When Ag$_{2}$GeS$_{3}$ (P2$_{1}$/c) is calculated with r2SCAN, the volume is 22.2 Å³ per atom. As measured, Ag2GeS3 (Cmc21) has a volume of 22.06 Å³/atom (diffraction).
We ran HSE06 on ScInN2 (Pmc21) and found that its volume is 14.8 Å³ per atom.
We ran r2SCAN on Ti2PdCu2 (P4/nmm) and found that its volume is 14.2 Å³ per atom.
We ran r2SCAN+rVV10 on K$_{2}$HfSe$_{3}$ (Cmc2$_{1}$) and found that its volume is 31.6 Å³ per atom.
We ran HSEsol on 4H-SiC (P63mc) and found that its volume is 10.2 Å³ per atom. When SiC (R3m) is measured, the volume is 10.33 Å³/atom (diffraction).
When ErCuGe (P6$_{3}$mc) is calculated with r2SCAN, the volume is 18.2 Å³ per atom.
When CdBeSe$_{2}$ (I-42d) is calculated with r2SCAN+rVV10, the volume is 21.9 Å³ per atom.
We ran r2SCAN on CoNiAs2 (P-3m1) and found that its volume is 13.8 Å³ per atom.
We ran r2SCAN on La3InTe6 (P21212) and found that its volume is 34.0 Å³ per atom.
When Na$_{2}$P$_{2}$S$_{6}$ (P2$_{1}$/m) is calculated with r2SCAN, the volume is 24.0 Å³ per atom.
When Mg$_{2}$HfTi$_{2}$N$_{5}$ (Immm) is calculated with r2SCAN, the volume is 10.3 Å³ per atom.
When Ba2V3O9 (Cc) is calculated with r2SCAN+U, the volume is 14.4 Å³ per atom. In experiments on Ba2V3O9 (P21), the volume is 14.70 Å³/atom (diffraction).
When Ag$_{24}$Mg$_{7}$VF$_{48}$ (P-1) is calculated with r2SCAN, the volume is 13.3 Å³ per atom.
We ran r2SCAN on TlZn$_{3}$GaO$_{6}$ (R3m) and found that its volume is 12.1 Å³ per atom.
We ran r2SCANh on Sn$_{24}$Ge$_{7}$O$_{36}$(CO$_{4}$) (P1) and found that its volume is 16.7 Å³ per atom.
When Mg2Sn2(TeO4)(SO4)5 (P1) is calculated with r2SCANh, the volume is 13.9 Å³ per atom.
We ran r2SCAN+rVV10 on tin diselenide (SnSe$_{2}$) (I-42d) and found that its volume is 30.5 Å³ per atom. Experiment gives SnSe2 (P-3m1) a volume of 25.73 Å³/atom (diffraction).
When MgIr4B4 (P42/n) is calculated with r2SCAN, the volume is 12.6 Å³ per atom.
We ran r2SCAN+rVV10 on Na2WTe4O12 (C2/c) and found that its volume is 13.9 Å³ per atom.
When Mg2MnNb2O8 (C2/c) is calculated with r2SCAN, the volume is 11.3 Å³ per atom.
When Cs$_{2}$SiP$_{2}$ (Ibam) is calculated with HSE06, the volume is 33.6 Å³ per atom. Experiment gives it a volume of 32.66 Å³/atom (diffraction).
We ran r2SCAN+rVV10 on Tb$_{3}$GaTe$_{2}$ (Immm) and found that its volume is 28.0 Å³ per atom.
When Ba$_{2}$YNiPO$_{3}$ (P4/nmm) is calculated with r2SCAN, the volume is 18.6 Å³ per atom.
When MgBeSi$_{2}$P$_{4}$ (I-4) is calculated with r2SCAN+rVV10, the volume is 18.7 Å³ per atom.